First-principles data

EuPbS₂ (europium lead sulfide) (space group R-3m) by DFT-PBE => largest spin moment on one atom 6.583 μB
Cd₃MnTe₄ (cadmium manganese telluride) (space group Pmm2) by DFT-HSE06 => largest spin moment on one atom 4.495 μB
Nd₂AlGaO₆ (neodymium aluminum gallium oxide) (space group R-3) by DFT-PBEsol => largest spin moment on one atom 2.831 μB
NaCrP2S7 (space group C2), -1.2% biaxial strain in the (001) plane by DFT-PBE => largest spin moment on one atom 2.787 μB, energy relative to the unstrained cell 1.594 meV/atom, mean in-plane stress, positive in tension -0.789 GPa
pyrochlore Y₂Mn₂O₇, spins alternating (001) planes by DFT-PBEsol => largest spin moment on one atom 2.699 μB, energy relative to the ferromagnetic start -3.73 meV per Mn atom
CoNiZn2O4 (space group C2/m) by PBE+U => largest spin moment on one atom 2.700 μB
monoclinic Li₂MnO₃, -0.8% uniaxial strain along [010] by PBE+U => largest spin moment on one atom 2.915 μB; vs observed: unstrained Li2MnO3 (monoclinic layered honeycomb, C2/m): ordered moment = 2.29 μB (single crystal, for Mn, 10 K, single-crystal neutron diffraction)
Ho2O2S (space group P-3m1) by DFT (LDA) => largest spin moment on one atom 3.822 μB; vs observed: ordered moment = 7.9 μB (for Ho, 1.5 K)
MoO₂ (molybdenum oxide) (space group Fm-3m) by DFT (LDA) => largest spin moment on one atom 1.656 μB
NaFeP₂S₇ (space group C2) by LAK => largest spin moment on one atom 2.789 μB
CoZnCr4O8 (space group F-43m) by mBJ => largest spin moment on one atom 2.802 μB
Li₂Ni₂F₇ (lithium nickel fluoride) (space group Ima2) by PBE+U => largest spin moment on one atom 2.320 μB